DFT (LDA) run on B-Ta2O5 [C2/c] finished: average volume per atom = 11.5 Å3/atom [experiment: Ta2O5 (Pmmm): volume = 12.73 Å³/atom (diffraction)]
DFT-PBE run on Mo1 S1 Te1, two-dimensional (2D) nanosheet (remark: doubtful) finished: ionization energy = 5.43 eV
revTPSS run on BaCdOS [R3m], on the lattice of BaSrOS finished: theoretical band gap = 1.56 eV
DFT (LDA) run on Pt2 S1 Se3 [P2_1/m], uniaxial [001] strain of -1% finished: density of states within about 0.4 eV of the Fermi energy = 0.234 states/eV per atom
DFT-PBEsol run on Ge1 O6 Si2 [C2], uniaxial [001] strain of +1.2% (remark: doubtful) finished: hole effective mass (harmonic mean over directions) = 3.627 m_e
DFT-PBE run on Ge1 Si1 [Pmm2], (001) plane strained biaxially by +2.4%, remaining dimensions unchanged finished: theoretical band gap = 0.30 eV [experiment: Si0.5Ge0.5 (alloy, amorphous): optical gap = 1.43 eV (film, hydrogenated a-Si,Ge:H, about 50 at.% Ge, magnetron sputtered, Tauc plot)]
rVV10 run on C, two-dimensional (2D) nanosheet, in-plane strain: +1.5%, biaxial finished: theoretical band gap = 0.00 eV
DFT-PBEsol run on Ge3 Hf3 N8 [Imm2] finished: length of lattice vector a = 5.956 angstrom, b-axis length = 6.221 angstrom, c lattice constant = 9.000 angstrom, crystallographic density Dx = 8.620 g/cm3, mean nearest-neighbour (NN) spacing = 1.965 angstrom
DFT-HSE06 run on Cd1 Pb1 S1 Se1 [P6_3mc], uniaxial [0001] strain of -2.25% finished: theoretical minimum direct energy gap = 1.922 eV
DFT-PBEsol run on anti-Ruddlesden-Popper Ba4Sb2O finished: average volume per atom = 35.6 Å3/atom [experiment: volume = 33.55 Å³/atom (diffraction)]
DFT-PBEsol run on C5 Sn6 [C2/m] finished: ΔEf = 1.13 eV per atom
DFT-PBE run on C1 Si5 [I-4m2], under +1.5% shear between [100] and [001] finished: theoretical band gap = 0.00 eV
DFT-PBE run on Hf1 S1 Te1, two-dimensional (2D) nanosheet finished: length of lattice vector a = 3.800 angstrom, mean nearest-neighbour (NN) spacing = 2.665 angstrom, vertical distance between the top and bottom atoms = 3.194 angstrom, d_min(Te–first shell) = 2.905 angstrom, first-shell Te bond distance (max.) = 2.905 angstrom
DFT-PBE run on gamma-MgH2, -1% equibiaxial strain in (001) finished: first-shell Mg bond distance (max.) = 1.986 angstrom, εzz (z normal to the (001) plane) = 0.533 %
HSE06@PBE run on Al3 As1 Ga3 P5 [Pmm2] finished: theoretical minimum direct energy gap = 2.220 eV
WC run on Mg2 Mn1 O6 Ti1 [P4/mmm] (remark: not the ground state; doubtful) finished: density of states within about 0.2 eV of the Fermi energy = 0.068 states/eV per atom, spin polarisation in the vicinity of the Fermi level = 57.90 %
PET-OMat-S (machine-learned potential) run on Bi1 Ge1 Sb1 Se4 [R3m] (remark: doubtful: it relaxed to a cell whose proportions differ from the given one's by over 8%; without LO-TO splitting) finished: highest phonon wavenumber at q = 0 (without LO–TO splitting) = 226 cm⁻¹
rigid-ion Morse (force field) run on Ba2SrTi3O9 [Pm] (remark: doubtful; without LO-TO splitting) finished: highest phonon wavenumber at q = 0 (without LO–TO splitting) = 698 cm⁻¹
DFT-PBEsol run on Ba4 Hf1 O12 Ti2 Zr1 [I4/mmm], +0.5% equibiaxial strain in (001) finished: εzz (z normal to the (001) plane) = -0.296 %
DFT-PBEsol run on Ag2 Ru1 [Fm-3m] finished: average volume per atom = 19.0 Å3/atom
GFN1-xTB (tight binding) run on C1 Ge1 Si2 [Cm], uniaxial [100] strain of +2.4% finished: density of states within about 0.4 eV of the Fermi energy = 0.130 states/eV per atom, elastic strain energy = 4.850 meV atom⁻¹, σ (uniaxial, tension positive) = 3.829 GPa
PBE+D3 run on Ga1 Se1 [P-6m2] finished: average volume per atom = 25.2 Å3/atom [experiment: volume = 24.14 Å³/atom (diffraction)]
LDA+U run on Cr2 O1 Se1 [P-4m2], nonmagnetic calculation (remark: doubtful: it includes the strain energy of another functional's geometry) finished: E − E(FM start) = 2932 meV per Cr atom
DFT-PBEsol run on Si1 Sn1 [Cm], +2% equibiaxial strain in (100) finished: length of lattice vector a = 13.93 angstrom, b-axis length = 4.299 angstrom, c lattice constant = 7.485 angstrom, crystallographic density Dx = 4.421 g/cm3, mean nearest-neighbour (NN) spacing = 2.501 angstrom, d_min(Si–first shell) = 2.358 angstrom
DFT-PBEsol run on Sc1 Ta1 V1 Zr1 [Pmm2] finished: average volume per atom = 18.5 Å3/atom
DFT (LDA) run on Co1 Mo2 Pd1 Si2 [R-3m] finished: density of states within about 0.2 eV of the Fermi energy = 0.654 states/eV per atom
PET-MAD-S 1.6 (machine-learned potential) run on C1 Ge2 Si1 [Cm], uniaxial [001] strain of +1.5% finished: elastic strain energy = 2.232 meV atom⁻¹, σ (uniaxial, tension positive) = 2.901 GPa
DFT-PBEsol run on Bi1 Sb1 Te3 [R3m], P = 2 GPa finished: change in cell volume = -3.208 %
PBE+D3(BJ) run on Br2 Lu1 O2 Sc1 [P4mm], -1.2% equibiaxial strain in (001) finished: lowest zone-centre optic mode frequency (negative when imaginary) = 44.67 cm⁻¹, direction-averaged optical dielectric constant = 4.550, polarization-averaged long-wavelength refractive index = 2.133, ne − no = -0.217
DFT-PBE run on O4 V1 Y1 [Cmmm], P = 7.5 GPa finished: theoretical minimum direct energy gap = 0.812 eV [experiment: O4 V1 Y1 (I41/amd) at ambient pressure: band gap = 3.8 eV]
MACE-MPA-0+D3(BJ) (machine-learned potential) run on Al1 Bi1 O3 [R3m] finished: ΔE (vs. R3c phase) = 9.02 meV atom⁻¹
PET-OMAD-S (machine-learned potential) run on rock salt ScS [Fm-3m], (110) plane strained biaxially by +1.5%, remaining dimensions unchanged (remark: without LO-TO splitting) finished: highest phonon wavenumber at q = 0 (without LO–TO splitting) = 320 cm⁻¹